Simulation summary

## tetragonal AlPS4 [P-42c]
r2SCAN results
crystal density: 2.01 g/cc
E_compound − E_competing phases: -28 meV atom⁻¹
cohesive energy (E_coh): 3.83 eV atom⁻¹

## hexagonal MgTi6Al intermetallic [P-6m2]
PBE results
crystal density: 4.05 g/cc
E_compound − E_competing phases: 77 meV atom⁻¹
cohesive energy (E_coh): 4.64 eV atom⁻¹
total density of states (TDOS) at E_F: 1.37 per eV per atom

## nitronium nitrate (N2O5) [P63/mmc]
r2SCAN+rVV10 results
bulk modulus B: 27 GPa

## YAl(BO3)2 [R-3]
r2SCAN results
crystal density: 3.98 g/cc
E_compound − E_competing phases: 17 meV atom⁻¹
cohesive energy (E_coh): 6.88 eV atom⁻¹

## orthorhombic BNNb2 [Cmcm]
PBE results
crystal density: 7.86 g/cc
E_compound − E_competing phases: 17 meV atom⁻¹
cohesive energy (E_coh): 7.33 eV atom⁻¹
total density of states (TDOS) at E_F: 0.29 per eV per atom
lab value: density = 7.85 g/cm³ (orthorhombic, powder, X-ray density, nitrogen-deficient BNNb2(1-x), X-ray diffraction)

## hexagonal Br3I3MoRb3 [P63]
r2SCAN+rVV10 results
volume: 49.5 Å^3/atom

## tetragonal Mn2NaSbTe [I41md]
r2SCAN results
calculated E_g^dir: 1.27 eV

## NbBe4C3 [R-3m]
r2SCAN results
volume: 7.9 Å^3/atom

## orthorhombic lithium bismuth chloride (LiBiCl4) [Cmmm]
r2SCAN+rVV10 results
volume: 25.8 Å^3/atom

## (110)-oriented tetragonal B2CIr2Y surface [I4/mmm]
r2SCAN results
surface energy: 1.92 J/m^2

## trigonal titanium molybdenum carbide (TiMo2C3) [P-3m1]
r2SCAN results
E_form: -0.29 eV atom⁻¹

## Ca2CrVO6 [P21]
r2SCAN+U results
maximum local magnetic moment: 2.33 Bohr magnetons
J_s: 0.00 T

## monoclinic cesium potassium copper fluoride (Cs2KCu3F12) [C2/m]
r2SCAN results
magnetic moment: 0.00 μB per atom

## monoclinic CuO6P2 [C2/c]
r2SCAN results
current spin polarization along the optimal direction: 0.0 %
maximal altermagnetic spin-splitting energy: 0.00 eV
average altermagnetic spin splitting: 0.000 eV
energy of the lowest non-altermagnetic order relative to the lowest altermagnetic order: -0.2 meV per magnetic atom

## orthorhombic rubidium lithium iron oxide (Rb10Li4Fe5O20) [Cmc21]
r2SCAN+U results
crystal density: 3.76 g/cc
E_compound − E_competing phases: 39 meV atom⁻¹

## orthorhombic H4NiO4 [Aea2]
r2SCAN+U+rVV10 results
volume: 6.5 Å^3/atom

## trigonal C2Pa2Te [P-3m1]
r2SCAN results
crystal density: 9.95 g/cc
E_compound − E_competing phases: -125 meV atom⁻¹
cohesive energy (E_coh): 6.84 eV atom⁻¹

## cubic zirconium tin antimonide (Zr6SnSb) [Pm-3]
r2SCAN results
magnetic moment: 0.00 μB per atom

## tetragonal zirconium cobalt bismuth antimonide (Zr2Co2BiSb) [P-4m2]
HSE06 results
calculated E_gap: 1.45 eV

## tetragonal cesium potassium bismuth phosphide (Cs2K4BiP) [P4/mmm]
HSE06 results
calculated E_gap: 1.43 eV

## tetragonal lithium lutetium oxide (LiLuO2) [I41/amd]
HSE06 results
calculated E_g^dir: 5.89 eV

## hexagonal iridium beryllium boride (Ir3BeB2) [P63/mmc]
r2SCAN results
magnetic moment: 0.00 μB per atom

## tetragonal FLuS [P4/nmm]
PBE results
volume: 15.7 Å^3/atom
lab value: FLuS (R-3m): volume = 18.72 Å³/atom (diffraction)

## monoclinic F7GeLiMn [C2]
r2SCAN+rVV10 results
calculated E_g^dir: 3.26 eV